DFT results

When TiCu3O4 (space group P2/m) (P = 1.5 GPa) is calculated with r2SCAN meta-GGA, the mean atomic volume is 11.4 A^3/atom.
When wurtzite ZnS (space group P63mc) is calculated with DFT (PBEsol), the lowest zone-center optical phonon frequency (negative if imaginary) is 69.05 cm^-1.
When ordered Sc0.5Al0.5N (space group P3m1) is calculated with RPBE, the mean atomic volume is 12.8 A^3/atom.
When TaWSi4 (space group C2/m) (+2.4% biaxial strain in the (010) plane) is calculated with PBE+SOC, the density of states N(E) averaged over approximately EF ± 0.2 eV is 0.272 states/eV per atom.
When MnFeCoPd (space group Amm2) is calculated with DFT (PBE), the mean atomic volume is 13.3 A^3/atom.
We ran DFT-LDA on CoPtNi (space group Imm2) (-1% biaxial strain parallel to (001)) and found that its density of states N(E) averaged over approximately EF ± 0.2 eV is 1.017 states/eV per atom, its average vF is 3.062 10⁵ m/s, its spin polarisation of the electronic states near the Fermi level is -60.58 % and its largest on-site spin moment is 1.781 Bohr magnetons.
As measured, unstrained Fe2TiO5 (C2/c) has a volume of 10.43 Å³/atom (diffraction). We ran rigid-ion Morse (force field) on Fe2TiO5 (space group Cmc21) (uniaxial strain ∥ [100]: -1.5%) and found that its mean atomic volume is 11.0 A^3/atom.
We ran rev-vdW-DF2 on RuO4 (space group C2/c) (uniaxial strain ∥ [001]: +0.8%) and found that its mean atomic volume is 15.4 A^3/atom.
We ran DFT (PBEsol) on an isolated sheet of SnO (εxx = +3%, other strain components zero, x ∥ shortest lattice vector) (remark: doubtful) and found that its mh* (harmonic average over directions) is 4.819 m_e.
Experiment gives PbSnO3 (Fd-3m) at ambient pressure a volume of 15.39 Å³/atom (diffraction). When cubic perovskite PbSnO3 (at 4 GPa, starting from Pmmm) is calculated with DFT (PBEsol), the mean atomic volume is 13.2 A^3/atom.
We ran DFT (PBEsol) on ordered TiW0.5Mo0.5Al6 (space group I4/mmm) and found that its a-axis length is 5.360 angstrom, its lattice parameter c is 16.81 angstrom, its ρ is 4.810 g/cm^3, its avg. NN distance rNN is 2.680 angstrom, its d_min(Al–first shell) is 2.680 angstrom and its longest Al–X distance (X = first-shell neighbor) is 2.837 angstrom.
We ran r2SCAN meta-GGA on orthorhombic perovskite ZnGeO3 and found that its mean atomic volume is 9.3 A^3/atom.
We ran DFT (PBE) on hexagonal-diamond Ge (space group P63/mmc) (uniaxial strain ∥ [11-20]: +0.8%) and found that its lowest zone-center optical phonon frequency (negative if imaginary) is 51.07 cm^-1.
When Lu4Bi3P (space group Pm-3m) (using the Lu4Sb3P cell parameters) is calculated with DFT (PBE) (remark: doubtful), the G_Hill is 45.01 GPa, the Young's modulus (Voigt–Reuss–Hill average) is 113.2 GPa, the elastic stiffness c11 is 189.7 GPa, the elastic stiffness c12 is 22.15 GPa, the elastic stiffness c44 is 28.91 GPa and the Hill-averaged Poisson ratio is 0.258.
When ReMoO5 (space group Cc) (+2% biaxial strain parallel to (100)) is calculated with DFT (PBE), the mean atomic volume is 12.2 A^3/atom.
When Rb2NiV2O7 (space group P21212) is calculated with r2SCAN meta-GGA, the largest on-site spin moment is 1.670 Bohr magnetons.